First-principles data

[PBE+D3(BJ)] 4H-cadmium diiodide (P6_3mc), freestanding sheet, 2 layers thick: ionization energy = 6.25 eV
[PBE] Ti4CN3 (R-3m), O_N (site 2 of 2), 8.33% O substitution: lattice constant a = 3.023 Å, lattice constant c = 29.61 Å, mean distance from the doped site to its 6 nearest neighbours = 2.206 Å, change in volume per atom = 0.283 %
[PBE+D3(BJ)] ordered W0.25Mo0.75S2 (Pm): mean distance from S to its 3 nearest neighbours = 2.429 Å
[r²SCAN] SnGeSi22 (P1) (remark: doubtful: it includes the strain energy of another functional's geometry): formation energy = 0.03 eV/atom
[PBE] double perovskite LiLa2RuO6(010) slab, 11.6 Å thick film (remark: not the ground state): ionization energy = 5.02 eV
[PET-OMat-S (machine-learned potential)] Ni2MnSi (Fm-3m), neutral Si_Ni, vs. pure elements, 32 atoms/cell: formation energy = 1.51 eV
[PBEsol] alpha-disodium disulfide(10-10) slab, 4.4 Å thick film: ionization energy = 3.41 eV
[PBE] GaSe (gallium monoselenide), Sn_Ga in a sheet, 1 out of 18: work function = 4.14 eV
[rVV10] InGaO3 (R32), neutral v_O (next to 2 Ga and 2 In), vs. pure elements, 40 atoms/cell (remark: doubtful: it includes the strain energy of another functional's geometry): formation energy = 3.13 eV
[PBE0] TiO2 (titanium(IV) oxide) (Fd-3m): theoretical widest gap near the Fermi level = 5.569 eV, theoretical gap between filled and empty levels = 5.569 eV; vs measured: TiO2 (anatase, I41/amd): band gap = 3.2 eV
[rev-vdW-DF2] BAs (P63/mmc), sheet, 1 layer: cleavage energy = 0.30 J/m2
[rev-vdW-DF2] TiN (titanium(III) nitride), (110) facet, 6.0 Å thick film: theoretical band gap = 0.00 eV; vs measured: bulk TiN (rock-salt (B1), Fm-3m): band gap = 0 eV (a metal, no gap)
[PET-MAD-S 1.6+D3(BJ) (machine-learned potential)] GaS (R3m): volume = 21.3 Å³/atom; vs measured: GaS (P63/mmc): volume = 21.57 Å³/atom (diffraction)
[PBEsol] BaCoFeAs2(100) slab (I-4m2), 5.8 Å thick film (remark: doubtful): density of states within about 0.2 eV of the Fermi level = 1.115 states/eV per atom
[PBE] CdTe, (110) film, about 12 Å thick: ionization energy = 5.28 eV
[PBE] HfMoFe2Sb2 (R3m), Sc_Hf, 1 out of 4: theoretical widest gap near the Fermi level = 0.392 eV, theoretical gap between filled and empty levels = 0.000 eV